Calculated properties

rock-salt NaBr, P = 6 GPa by PBEsol+D3(BJ) → theoretical min. direct gap 5.007 eV [observed: NaBr (Fm-3m) at ambient pressure: band gap 7.1 eV]
ordered In₀.₅Al₀.₅N (space group I4̄2d) by SevenNet-0 (machine-learned potential) → V/N 13 Å3/atom
CdSiP₂ (space group I4̄2d), (100)-plane biaxial strain: +1% by GGA-PBEsol → strain energy 1.501 meV per atom, average in-plane stress (σxx + σyy)/2 (tensile > 0) 1.141 GPa
Ta2VMo (space group Fm-3m) by AM05+SOC → DOS near EF (about ±0.2 eV) 1.294 states/eV per atom
Ca₃Sn₂PbTe₆ (space group C2/m) by GGA-PBEsol → average electron effective mass 0.11 mₑ
Ta₄Cr₃ (space group I4/mmm) by MACE-MPA-0 (machine-learned potential) → Hill-averaged shear modulus GH 88.39 GPa, modulus of elasticity (Hill average) 236.2 GPa, elastic stiffness coefficient c11 430.1 GPa, elastic stiffness coefficient c12 154.0 GPa, elastic stiffness coefficient c13 149.5 GPa, elastic stiffness coefficient c33 400.7 GPa
Mg₂Zn₂SSe₃ (space group P3m1) by r²SCAN → E_f -1.2 eV atom⁻¹
SrMg₂TeO₆ (space group R3̄) by GGA-PBEsol → Hill-averaged shear modulus GH 71.00 GPa, modulus of elasticity (Hill average) 179.3 GPa, elastic stiffness coefficient c11 228.5 GPa, elastic stiffness coefficient c12 79.55 GPa, elastic stiffness coefficient c13 66.68 GPa
AgH₃NBr (space group P2₁/m) by r2SCAN+D3(BJ) → ⟨ε∞⟩ 3.447, isotropically averaged refractive index n(λ → ∞) 1.857
ScRh₂Si₂ (space group I4/mmm) by HSE06 (remark: doubtful: it includes the strain energy of another functional's geometry) → E_f -1.2 eV atom⁻¹
CsRbAuBi (space group Ama2) by GGA-PBEsol → bulk modulus B 13 GPa
Zr₂AuCu (space group Cmmm) by rev-vdW-DF2 → DOS near EF (about ±0.2 eV) 0.995 states/eV per atom, average band velocity magnitude at EF 4.863 10⁵ m/s
CsTaF6 (space group Fm-3m) by r²SCAN → E_f -3.5 eV atom⁻¹
CuAsS (space group P3̄m1) by LDA → V/N 18 Å3/atom [observed: CuAsS (Pnma): volume 19.37 Å³/atom (diffraction)]
BaSrZn₂Si₂ (space group P3̄m1) by r²SCAN → volumetric mass density 4.503 g/cc, average distance from each atom to its closest neighbor 2.800 angstrom, lattice constant a 4.308 angstrom, c-axis length 9.450 angstrom, ⟨dNN⟩ (Si site, 3-fold coordination) 2.487 angstrom
MoNi₂ (space group P6/mmm) by BEEF-vdW → E_f 0.0 eV atom⁻¹
C₃Si₂ (space group I4₁/amd) by AM05 (remark: doubtful: it includes the strain energy of another functional's geometry) → E_f 0.6 eV atom⁻¹
ZrTiPbN₂ (space group Cmcm), lattice fixed to that of ZrTiPbO₂ by r²SCAN → DOS near EF (about ±0.2 eV) 0.347 states/eV per atom
SnTe2 (space group Pnnm) by optB88-vdW → DOS near EF (about ±0.2 eV) 0.288 states/eV per atom
SrCaNCl (space group R3m) by RS-DDH → theoretical E_gap 3.6 eV
CuAgSn₂N₂O₂ (space group Pm) by HSE06 → theoretical E_gap 1.2 eV
Ca₂Zn₃Se₅ (space group R3m) by LMBJ → harmonic mean of the directional hole effective masses 0.764 mₑ
LaCr₂Si₂C (space group P4/mmm), uniaxially strained by -0.5% along [001] by HSE06 (remark: without LO-TO splitting) → highest optical phonon frequency at Γ 499 cm^-1
Cu₂CdSiSTe₂Se (space group Cm) by HSE06 → V/N 25 Å3/atom